Simulation summary

When FeCoCsO₄ [I4̄, no. 82] is calculated with r2SCAN, the E_form is -1.52 eV per atom.

We ran r2SCAN on Fe₂HgS₄ [P4̄2m, no. 111] and found that its E_form is -0.40 eV per atom.

We ran r2SCAN+U on CoF₃ [Ccce, no. 68] and found that its E(lowest non-altermagnetic order) − E(lowest altermagnetic order) is 18.0 meV per magnetic atom, its mean altermagnetic band splitting is 0.027 eV and its maximum altermagnetic splitting ΔE_max is 0.18 eV.

When NiLu [P6₃/mmc, no. 194] is calculated with PBE, the density is 9.81 g/cm³, the decomposition energy (negative if stable) is 96 meV/atom, the cohesive energy E_c is 4.86 eV per atom and the Fermi-level density of states is 0.43 per eV per atom.

We ran r2SCAN on SnIr₂SrAs [P4/nmm, no. 129] and found that its compression modulus is 131 GPa.

When MgCa₄O₅ [C2/m, no. 12] is calculated with r2SCAN, the density is 3.40 g/cm³ and the cohesive energy E_c is 5.53 eV per atom.

We ran r2SCAN on YLiGe [P6̄2m, no. 189] and found that its E_form is -0.82 eV per atom.

We ran r2SCAN on Rb2Sr2Ir2O9 [P-3m1] and found that its site magnetic moment (max.) is 0.95 Bohr magnetons, its magnetization is 0.00 T and its magnetic energy difference ΔE = E_other − E_FM (lowest-energy other order) is -144 meV per magnetic atom.

When CuMn2F6 [C2] is calculated with r2SCAN, the density is 4.35 g/cm³ and the cohesive energy E_c is 4.25 eV per atom.

When ScMg₃N₃ [P6₃/mmc, no. 194] is calculated with r2SCAN, the mean atomic volume is 12.1 A^3/atom.

We ran HSE06 on Be3H4ClF [P1] and found that its E_form is -0.83 eV per atom.

We ran PET-MAD, anharmonic (SCPH), on a structure that the potential relaxed and DFT didn't on BiPbO₂F [P1̄, no. 2] (temperature: 300) and found that its lowest static phonon frequency in the supercell at room temperature (SCPH, machine-learned potential) is 8 cm-1, its static-limit frequency of the lowest-lying mode that doubles the unit cell, from SCPH at room temperature with a machine-learned force field is 8 cm-1, its lowest static optical phonon frequency at Γ, if that mode is polar (SCPH, ML potential, 300 K) is 52 cm-1, its anharmonicity metric σ_A (MLFF-based SCPH, T = 300 K) is 0.31, its F_vib(300 K, SCPH, MLIP) is -16.3 meV/atom and its dynamical stabilization temperature (SCPH, machine-learned potential) is 0.0 K.

When Sr2FeMoO6 [I4/mmm] is calculated with r2SCAN+U, the mean atomic volume is 12.3 A^3/atom. In the lab, Sr2FeMoO6 (I4/mmm) shows a volume of 12.28 Å³/atom (diffraction).

When LaFeNi4 [P6/mmm] is calculated with r2SCAN, the total magnetic moment per atom is 0.70 μ_B/atom.

When CoSO4·H2O [C2/c] is calculated with a test of r2SCAN's magnetic order (no splitting calculated), the average altermagnetic spin splitting (HSE06) is 0.000 eV.

When Mg2SnP2Te [P3] is calculated with r2SCANh, the mean atomic volume is 27.5 A^3/atom.

When BaCl₃ [Pm3̄m, no. 221] (without spin polarization) is calculated with PBE, the density is 3.79 g/cm³, the cohesive energy E_c is 3.21 eV per atom and the Fermi-level density of states is 2.19 per eV per atom.

When CuBiO₂ [P2₁/m, no. 11] is calculated with PBE, the mean atomic volume is 17.1 A^3/atom.

We ran G0W0 with the Bethe-Salpeter equation (from r2SCAN) on BeSiO3 [Aem2] and found that its lowest G₀W₀-BSE excitation energy at Q = 0 is 8.55 eV and its theoretical exciton binding energy included in the optical gap is 0.98 eV.

When Fe₄SrRbAs₄ [P4/mmm, no. 123] is calculated with r2SCAN, the density is 5.41 g/cm³, the cohesive energy E_c is 3.77 eV per atom and the Fermi-level density of states is 0.56 per eV per atom.

When Al₄GaZnFe₂ [Cmmm, no. 65] is calculated with r2SCAN (remark: the magnetic order is undecided), the site magnetic moment (max.) is 1.36 Bohr magnetons, the magnetization is 0.00 T and the magnetic energy difference ΔE = E_other − E_FM (lowest-energy other order) is -2 meV per magnetic atom.

We ran PBE on Ir₅Sc₂SiB₂ [P4/mbm, no. 127] and found that its theoretical electronic band gap is 0.00 eV.

When AgCeSi [P6₃mc, no. 186] is calculated with r2SCAN, the density is 6.66 g/cm³, the decomposition energy (negative if stable) is -42 meV/atom, the cohesive energy E_c is 4.39 eV per atom and the Fermi-level density of states is 0.12 per eV per atom.

When K₂ZrP₂O₈ [P3̄, no. 147] is calculated with r2SCAN, the theoretical lowest direct bandgap is 5.40 eV.

When Pb₂BF₇ [Fdd2, no. 43] (without spin polarization) is calculated with PBE, the E_form is -2.55 eV per atom.

When FeLa₂N₃ [Immm, no. 71] is calculated with r2SCAN, the modulus of elasticity in shear is 84 GPa and the modulus of elasticity is 214 GPa.

We ran PBE on MoNa₃O₃F₃ [R3, no. 146] and found that its total magnetic moment per atom is 0.00 μ_B/atom.

When Ga₄Au₄Ba [P4/nbm, no. 125] is calculated with r2SCAN, the density is 10.28 g/cm³, the cohesive energy E_c is 3.48 eV per atom and the Fermi-level density of states is 0.17 per eV per atom.

When Ni2In-type MnFeGe [P63/mmc] is calculated with PBE, the site magnetic moment (max.) is 2.72 Bohr magnetons, the magnetization is 0.00 T, the Fermi-level spin polarization magnitude is 0.0 % and the magnetic energy difference ΔE = E_other − E_FM (lowest-energy other order) is -6 meV per magnetic atom.

When CsIO3 [R3m] (wavelength: 1064) is calculated with crystal optics for second-harmonic generation (r2SCAN+rVV10's bands, shifted to HSE06's gap), the birefringence (λ = 1064 nm) is 0.109 and the shortest phase-matching SHG output wavelength is 312 nm.

We ran r2SCAN+U on MoLiO₂ [P1̄, no. 2] and found that its density is 6.06 g/cm³.

When VCl₂ [Pmmn, no. 59] is calculated with r2SCAN+rVV10, the E_form is -1.71 eV per atom. When VCl2 (P-3m1) is measured, the formation enthalpy is -452 kJ/mol (298 K).